Ti2Si3C5 (space group I-4m2) / hybrid DFT (HSE06) / unit-cell edge length a 3.151 angstrom / unit-cell parameter c 22.83 angstrom
Ni3Zn3Ga (space group R-3m), silicon substituting for gallium, 1-in-4 replacement / DFT (r2SCAN) / unit-cell edge length a 7.941 angstrom / unit-cell parameter c 4.936 angstrom / average bond length at the dopant site (6 nearest neighbors) 2.361 angstrom / volume change per atom -0.634 %
AgGaP2Se6 (space group P-31c) / HSE06+D3 / unit-cell edge length a 6.372 angstrom / unit-cell parameter c 13.65 angstrom / ρ 4.935 g/cm^3 / mean distance to the closest neighbouring atom 2.301 angstrom / mean interlayer distance 6.827 angstrom; vs measured: a = 6.375, c = 13.32 Å (diffraction); AgGaP2Se6 (β, trigonal): density = 5.05 g/cm³ (calculated from lattice parameters, X-ray density)
MnFe9CoPt (space group P4mm), copper substituting for iron (site 2 of 6), 1-in-18 replacement / DFT (r2SCAN) / unit-cell edge length a 4.087 angstrom / unit-cell parameter c 8.815 angstrom / average bond length at the dopant site (8 nearest neighbors) 2.479 angstrom / volume change per atom 0.271 %
Ni3Si (space group P63/mmc), Al substituting for Ni, 1 in 18 / DFT (r2SCAN) / unit-cell edge length a 4.956 angstrom / unit-cell parameter c 3.991 angstrom / average bond length at the dopant site (12 nearest neighbors) 2.487 angstrom / volume change per atom 1.413 %
CdZn2S2Te (space group Imm2), copper substituting for zinc, Cu doping level: 10% / DFT (r2SCAN) / unit-cell edge length a 3.939 angstrom / lattice constant b 12.43 angstrom / unit-cell parameter c 5.818 angstrom / average bond length at the dopant site (4 nearest neighbors) 2.383 angstrom / volume change per atom -1.232 %
Sn3Ge2Si3 (space group P3m1) / DFT (r2SCAN) / unit-cell edge length a 4.147 angstrom / unit-cell parameter c 13.95 angstrom
SrCaZnP2 (space group Cmc21), yttrium substituting for strontium, 1-in-6 replacement / DFT (r2SCAN) / unit-cell edge length a 4.144 angstrom / lattice constant b 15.98 angstrom / unit-cell parameter c 6.947 angstrom / average bond length at the dopant site (5 nearest neighbors) 2.925 angstrom / volume change per atom -1.696 %
Mg2In3MnS8 (space group R-3m) / DFT (r2SCAN) / unit-cell edge length a 7.586 angstrom / unit-cell parameter c 18.33 angstrom
VNbO4 (space group P-421m), hydrogen substituting for oxygen (next to 2 Nb and 1 V), H doping level: 6.25% / DFT (r2SCAN) / unit-cell edge length a 4.693 angstrom / unit-cell parameter c 6.038 angstrom / average bond length at the dopant site (3 nearest neighbors) 2.113 angstrom / volume change per atom 0.605 %
orthorhombic SrSnO3 (space group Pnma), chromium substituting for tin, 1-in-8 replacement / DFT (r2SCAN) / unit-cell edge length a 5.685 angstrom / lattice constant b 8.036 angstrom / unit-cell parameter c 5.695 angstrom / average bond length at the dopant site (6 nearest neighbors) 1.955 angstrom / volume change per atom -1.870 %
MgSnF6 (space group R-3) / hybrid DFT (HSE06) / unit-cell edge length a 5.432 angstrom / unit-cell parameter c 13.69 angstrom; vs measured: a = 5.31, c = 13.58 Å (LiSbF6 type)